DFT results

formula, space group, case, method, remark, result, observed
rock salt TiC, Fm-3m, biaxially strained by +3% in the (111) plane, GFN1-xTB (tight binding), without LO-TO splitting, highest-frequency Γ mode without LO–TO splitting 341 cm^-1, -
Pb2ScNbO6, Pmm2, -, DFT-LDA, -, lattice parameter along the a axis 3.973 angstrom; unit-cell parameter b 7.996 angstrom; c 4.158 angstrom; crystallographic density Dx 8.149 g/cm3; mean nearest-neighbour (NN) spacing 2.026 angstrom, -
LuGe2, Cmmm, biaxially strained by -2% in the (100) plane, optB86b-vdW, -, DOS within ~0.2 eV of EF 0.355 states/eV per atom, -
Sr2H3I, P-3m1, -1% uniaxial strain along [1-100], HSE06@PBE, -, "calculated direct gap Eg,dir 3.608 eV", -
LuAlO3, R3c, "+1.6% equibiaxial strain in (0001), other strain components zero", DFT (PBEsol), -, directionally averaged hole effective mass (harmonic mean) 0.874 m0; E_strained − E_unstrained 7.935 meV atom⁻¹; mean in-plane stress (negative in compression) 8.190 GPa, -
ZnAl2Se4, Fd-3m, -, PET-OMat-S (machine-learned potential), -, formation enthalpy -0.80 eV/atom, -
Cu3TaSe4, P-43m, -, PET-OMat-S (machine-learned potential), -, softest optical mode frequency at q = 0 (negative if unstable) 69.26 cm^-1, -
BiGaO3, C2/m, -, SevenNet-l3i5 (machine-learned potential), -, bulk modulus 105 GPa, -
Mg3ZnO4, Pm-3m, -, DFT (PBE), -, energy relative to the R3m phase -65.15 meV atom⁻¹, -
2H-TaS2, P63/mmc, at 6 GPa, optB88-vdW, without LO-TO splitting, highest-frequency Γ mode without LO–TO splitting 421 cm^-1, "TaS2 (2H, P63/mmc) at ambient pressure: highest zone-centre phonon 400 cm⁻¹ (Raman spectroscopy)"
MgHfInC, P-6m2, -, rev-vdW-DF2, -, calculated energy band gap 0.00 eV, -
HfSeTe, -, two-dimensional crystal, MACE-MPA-0 (machine-learned potential), without LO-TO splitting, highest-frequency Γ mode without LO–TO splitting 196 cm^-1, -
Fe7Ni, C2/m, [100] axis strained uniaxially by +1.6%, DFT (PBE), -, "DOS within ~0.2 eV of EF 0.874 states/eV per atom; electron spin polarization in an energy window around EF -4.24 %; largest local spin magnetic moment μ_spin 2.526 Bohr magnetons; E_strained − E_unstrained 2.057 meV atom⁻¹; σ (uniaxial, tension positive) 3.812 GPa", -
ZrTi3Si4, Cmc21, biaxially strained by +3% in the (100) plane, r²SCAN+rVV10, -, DOS within ~0.4 eV of EF 0.397 states/eV per atom, -
PtCuAl4, P4/mmm, at 4 GPa, DFT-LDA, -, DOS within ~0.2 eV of EF 0.352 states/eV per atom, -
rock-salt ScN, Fm-3m, -1.5% biaxial strain in the (001) plane, PET-MAD-S 1.6 (machine-learned potential), without LO-TO splitting, highest-frequency Γ mode without LO–TO splitting 409 cm^-1, "ScN (Fm-3m): highest zone-centre phonon 340.7 cm⁻¹ (film, spectroscopic ellipsometry)"
In2Ga2Se3Te, P3m1, -0.8% biaxial strain in the (0001) plane, PBE0@PBE, -, calculated energy band gap 1.72 eV, -
YScTa2O8, P2, [010] axis strained uniaxially by +1%, rVV10, doubtful: it includes the strain energy of another functional's geometry, E_strained − E_unstrained -1.412 meV atom⁻¹, -
ZnGeO2, P4/nmm, -, r2SCAN meta-GGA, doubtful: it includes the strain energy of another functional's geometry, formation enthalpy -1.09 eV/atom, -
CoNi3Si8, Pmmm, biaxially strained by -1% in the (001) plane, DFT-LDA, doubtful, DOS within ~0.4 eV of EF 0.212 states/eV per atom, -
T-La2CuO4, I4/mmm, [001] axis strained uniaxially by +1%, DFT (PBEsol), -, atomic volume 13.2 Å³/atom, unstrained La2CuO4 (Cmce): volume 13.58 Å³/atom (diffraction)
PbSrTi2O6, Amm2, with the lattice vectors of BaSrTi2O6, HSE06 hybrid DFT, -, "calculated direct gap Eg,dir 3.816 eV", -
GaAlP2, P-4m2, -, DFT (PBE), -, Voigt–Reuss–Hill shear modulus 48.98 GPa; isotropic Young's modulus in the Voigt–Reuss–Hill (VRH) scheme 121.9 GPa; c11 153.7 GPa; c12 28.28 GPa; c13 56.60 GPa, -
TaSiCSn, P3m1, -, DFT (PBEsol), -, formation enthalpy 0.54 eV/atom, -